r²SCAN predicts that CsCuO (Cmcm) has a magnetization M of 0.00 μB/atom.

In experiments on PbI2 (P-3m1), the volume is 41.79 Å³/atom (diffraction). r2SCAN+rVV10 predicts that 2H-lead iodide has an average volume per atom of 42.3 A^3/atom.

TASK predicts that ZnAlAsS (I212121, No. 24) has a calculated bandgap energy of 2.64 eV.

r2SCAN+rVV10 predicts that the (100) surface of In3GaAs4 (P-43m) has a surface energy σ of 0.47 J/m².

r2SCAN+rVV10 gives CdGa4As4S (I-4) a K_0 of 69 GPa.

r2SCAN, with independent particles predicts that Li2BaPb3 (P6/mmm, No. 191) has an extinction coefficient κ of the film at a wavelength of 248 nm of 2.29 and a film RI at 248 nm of 1.23.

r²SCAN gives In2Ga4O9 (C2/m) (temperature: 300) a c-axis lattice thermal conductivity at 300 K from the Boltzmann transport equation with r2SCAN of 11.24 W/mK.

HSE06 predicts that Mg4Mo2O9 (P-3c1, No. 165) has an ε(0) of 19.7.

r²SCAN predicts that a (012) slab of YTaN2 (Pnma, No. 62) has a surface energy σ of 1.91 J/m².

isotropic Eliashberg theory in r2SCAN predicts that Er2NiSn6 (Cmmm) has an isotropic Eliashberg T_c (r2SCAN) of 0.0 K.

r²SCAN predicts that the (110) surface of CoPt8 (I4/mmm) has a surface energy σ of 1.99 J/m².

HSE06 predicts that Tb2SnS5 (Pbam, No. 55) (remark: without spin-orbit coupling) has a minimum vertical separation between the two lowest conduction bands near the CBM (HSE06, up to 5 eV) of 1.13 eV.